* Hf4CN3 (space group R-3m): a learned potential, Reuss's bound at 300 K, on a structure that the potential relaxed and DFT didn't Reuss bulk modulus at 300 K by a learned potential 267.1 GPa
* scheelite-type barium tungsten oxide (space group I41/a): a learned potential, Reuss's bound at 300 K, on a structure that the potential relaxed and DFT didn't Reuss bulk modulus at 300 K by a learned potential 63.4 GPa [observed: bulk modulus = 57 GPa (scheelite, powder x-ray diffraction under pressure)]
* Hf4BN3 (space group Pm-3m): a learned potential, Reuss's bound at 300 K, on a structure that the potential relaxed and DFT didn't Reuss bulk modulus at 300 K by a learned potential 247.9 GPa
* BeAl2SiN4 (space group Pc): a learned potential, Reuss's bound at 300 K, on a structure that the potential relaxed and DFT didn't Reuss bulk modulus at 300 K by a learned potential 216.2 GPa
* cubic zinc(II) selenide: a learned potential, Reuss's bound at 300 K, on a structure that the potential relaxed and DFT didn't Reuss bulk modulus at 300 K by a learned potential 67.1 GPa [observed: bulk modulus = 59.5 GPa (cubic, single crystal, 298 K, from single-crystal elastic constants at constant E)]
* ordered YTe0.5S0.5 (space group R3m): a learned potential, Reuss's bound at 300 K, on a structure that the potential relaxed and DFT didn't Reuss bulk modulus at 300 K by a learned potential 82.5 GPa
* Hf2ZrSi2 (space group Pmc21): a learned potential, Reuss's bound at 300 K, on a structure that the potential relaxed and DFT didn't Reuss bulk modulus at 300 K by a learned potential 142.9 GPa
* ScAu2Al (space group Fm-3m): a learned potential, Reuss's bound at 300 K, on a structure that the potential relaxed and DFT didn't Reuss bulk modulus at 300 K by a learned potential 126.6 GPa
* CoTeO4 (space group P21/c): a learned potential, Reuss's bound at 300 K, on a structure that the potential relaxed and DFT didn't Reuss bulk modulus at 300 K by a learned potential 159.4 GPa
* TaMoB2 (space group Amm2): a learned potential, Reuss's bound at 300 K, on a structure that the potential relaxed and DFT didn't Reuss bulk modulus at 300 K by a learned potential 299.0 GPa
* CuAlSnS4 (space group Imma): a learned potential, Reuss's bound at 300 K, on a structure that the potential relaxed and DFT didn't Reuss bulk modulus at 300 K by a learned potential 87.2 GPa
* ZrNb3C4 (space group R-3m): a learned potential, Reuss's bound at 300 K, on a structure that the potential relaxed and DFT didn't Reuss bulk modulus at 300 K by a learned potential 289.2 GPa
* magnesium carbodiimide (space group R-3m): a learned potential, Reuss's bound at 300 K, on a structure that the potential relaxed and DFT didn't Reuss bulk modulus at 300 K by a learned potential 91.7 GPa
* Mg3Ga2Se6 (space group R3): a learned potential, Reuss's bound at 300 K, on a structure that the potential relaxed and DFT didn't Reuss bulk modulus at 300 K by a learned potential 37.1 GPa